face-centered cubic hafnium metal by r²SCAN → elastic constant C44 71.19 GPa, Poisson's ratio (Hill average) 0.298, longitudinal speed of sound in a polycrystal 3.578 km/s, transverse speed of sound in a polycrystal 1.918 km/s, elastic Debye temperature 225.7 K; vs observed: Hf (P63/mmc): longitudinal speed of sound 3840 m/s (polycrystal); Hf (hcp, P63/mmc): Poisson's ratio 0.26, transverse speed of sound 2000 m/s; Hf (hex, P63/mmc): Debye temperature 252 K
CdZnSSe (Pmm2), at 1.5 GPa by PBEsol → volume 23.0 Å³/atom
ordered Sn₀.₁₂₅Si₀.₈₇₅ (Pm, monoclinic) by PBE0@PBE → calculated band gap 1.26 eV
Ni₃Fe (Fm3̄m, cubic) by PBE → mean Fermi velocity 2.573 10⁵ m/s, largest spin moment on one atom 2.788 μB; vs observed: Fe0.25Ni0.75 (Pm-3m): ordered moment 3.1 μB (single crystal, for Fe, 300 K, atomically ordered, neutron scattering)
rock-salt VN (Fm-3m) by PBE → Poisson's ratio (Hill average) 0.280, longitudinal speed of sound in a polycrystal 9.296 km/s, transverse speed of sound in a polycrystal 5.136 km/s, elastic Debye temperature 828.0 K; vs observed: Debye temperature 527 K (NaCl type, 298 K, diffraction, X-ray Debye-Waller factors); VN (Fm-3m): Poisson's ratio 0.256 (film, VRH average of measured elastic constants)
Hf3Ti3PtAl2 (Amm2) by MACE-MPA-0 (machine-learned potential) → volume 18.6 Å³/atom
Janus SnSSe (P3m1, trigonal), (0001)-plane biaxial strain: +1.5% by PET-MAD-S 1.6+D3(BJ) (machine-learned potential) (remark: without LO-TO splitting) → top optical phonon 314 cm-1
Nb₃Co₃Ge₂Si (P6̄2m, hexagonal), (101̄0)-plane biaxial strain: -3% by r²SCAN → net moment 0.25 μB/atom
Sc₂GaAl₂As₅ (Imm2, orthorhombic) by LDA → hole mass (harmonic mean over directions) 0.407 m_e
BaCu₂PBr (I4mm, tetragonal), (001)-plane biaxial strain: +1% by PBE+D4 → calculated smallest direct gap 0.769 eV
B2 MgPd by PBE (remark: doubtful) → mean Fermi velocity 6.214 10⁵ m/s
ordered GeS₀.₅Se₀.₅ (Amm2, orthorhombic) by r2SCAN+rVV10 → mean electron mass 0.26 m_e